Calculated properties

kawazulite (Bi2Te2Se), +1.5% [1-100] uniaxial strain
functional: GFN1-xTB (tight binding)
remark: without LO-TO splitting
ω_max(Γ): 177 cm^-1
measured: unstrained Bi2Te2Se (ordered tetradymite, quintuple layers Te-Bi-Se-Bi-Te, R-3m): highest zone-centre phonon 154.6 cm⁻¹ (single crystal, 10 K, Raman scattering)

TiBiS2 [P-6m2]
functional: HSE06 hybrid DFT
cell volume per atom: 21.7 Å³ per atom

In3GaB2P6 [P3m1]
functional: r2SCAN meta-GGA
ΔEf: -0.07 eV/atom

Ni7Ag [Fm-3m]
functional: r2SCAN-L
remark: doubtful
DOS near EF (about ±0.2 eV): 1.332 states/eV per atom

Ca2AgAuO4 [C2/m]
functional: r2SCAN meta-GGA
εs: 15.9

MgIn2SnN4 [I-42m]
functional: HSE12s
theoretical Eg (direct): 1.533 eV
directionally averaged hole effective mass (harmonic mean): 0.350 mₑ
polycrystalline shear modulus in the Voigt-Reuss-Hill approximation: 65.78 GPa
aggregate Young's modulus Y (VRH): 171.6 GPa
elastic constant C11: 191.9 GPa
elastic constant C12: 119.9 GPa

Sr4Ir4CdInSi2 [I4mm]
functional: PET-MAD-S 1.6 (machine-learned potential)
ΔEf: -0.55 eV/atom

ScTa5 [P-62m]
functional: vdW-DF-cx
DOS near EF (about ±0.2 eV): 1.233 states/eV per atom

WN2 [Fd-3m]
functional: r2SCAN meta-GGA
cell volume per atom: 25.8 Å³ per atom
measured: WN2 (R-3m): volume 13.18 Å³/atom (diffraction)

Tl2MgGeS4 [I-42m]
functional: r2SCAN meta-GGA
cell volume per atom: 24.6 Å³ per atom

CaMgSe2 [R3m]
functional: DFT (PBEsol)
remark: without LO-TO splitting
ω_max(Γ): 306 cm^-1

stannite Cu2CdSnS4 [I-42m], +3.6% [100] uniaxial strain, lateral dimensions fixed
functional: DFT (PBEsol)
strain energy: 7.737 meV atom⁻¹
σ (uniaxial, tension positive): 3.269 GPa

AlB2-type ScZn2
functional: HSE06 hybrid DFT
theoretical energy gap: 0.00 eV

HfNbSn [I4/mmm]
functional: HSE06 hybrid DFT
DOS near EF (about ±0.2 eV): 0.391 states/eV per atom

Pb3Sn3S2Se4 [P-3m1], +0.75% [1-100] uniaxial strain
functional: r2SCAN meta-GGA
lowest Γ-point phonon frequency excluding acoustic modes (imaginary reported as negative): -46.80 cm^-1

PbSnSeS [Pmm2]
functional: BEEF-vdW
cell volume per atom: 28.8 Å³ per atom

In3Al2P2Sb3 [R3m]
functional: MACE-MPA-0 (machine-learned potential)
lowest Γ-point phonon frequency excluding acoustic modes (imaginary reported as negative): 27.70 cm^-1

ordered Ge0.75Si0.25 [Pmma]
functional: Tersoff (force field)
cell volume per atom: 21.9 Å³ per atom

TaMoS3Te [P3m1], +1% biaxial strain in the (0001) plane
functional: r2SCAN+rVV10
remark: doubtful: a missing or small moment may come from starting with too little spin, or none
DOS near EF (about ±0.2 eV): 0.603 states/eV per atom
largest on-site spin moment: 0.000 Bohr magnetons

In3AlP2As2 [Amm2], +0.5% [001] uniaxial strain
functional: DFT (PBEsol)
theoretical Eg (direct): 0.484 eV

HfFeIrIn [F-43m], under biaxial strain of -2.4% in the (110) plane
functional: r2SCAN meta-GGA
lowest Γ-point phonon frequency excluding acoustic modes (imaginary reported as negative): 161.2 cm^-1

ScAlO3 [R3c]
functional: CAM-B3LYP+SOC
theoretical energy gap: 9.94 eV

MgPd5 [P-62m]
functional: r2SCAN meta-GGA
lowest Γ-point phonon frequency excluding acoustic modes (imaginary reported as negative): 96.31 cm^-1

ScCuSi [Cmcm]
functional: r2SCAN+D3(BJ)
theoretical energy gap: 0.00 eV

LaAu3Cu2 [P6/mmm]
functional: r2SCAN meta-GGA
theoretical energy gap: 0.00 eV

CaGeSeO6 [P312]
functional: RPA@r2SCAN
ΔEf: -1.80 eV/atom

MgRh2NiC [P4/mmm], under biaxial strain of -2.4% in the (110) plane
functional: DFT (PBEsol)
DOS near EF (about ±0.2 eV): 0.259 states/eV per atom
strain energy: 16.62 meV atom⁻¹
avg. in-plane stress (+ = tension): -9.352 GPa

WP4 [C2/m]
functional: r2SCAN meta-GGA
D_calc: 6.228 g cm⁻³
mean distance to the closest neighbouring atom: 2.244 Å
unit-cell edge length a: 10.04 Å
b lattice parameter: 3.336 Å
unit cell dimension c: 5.170 Å
lattice angle β of the conventional cell: 108.6 °

Ni2TaAl3 [Cmmm]
functional: DFT-LDA
DOS near EF (about ±0.2 eV): 0.549 states/eV per atom

Co7Ge [Fm-3m]
functional: HSE06 hybrid DFT
cell volume per atom: 11.7 Å³ per atom

HfZrCSi [Pmn21]
functional: DFT (PBEsol)
remark: without LO-TO splitting
ω_max(Γ): 548 cm^-1

Na4BaP2 [R-3m], in the unit cell of Na4RaP2
functional: HSE06 hybrid DFT
mean distance to the closest neighbouring atom: 2.987 Å
mean distance d_avg of the 14 nearest atoms from the Ba site: 3.597 Å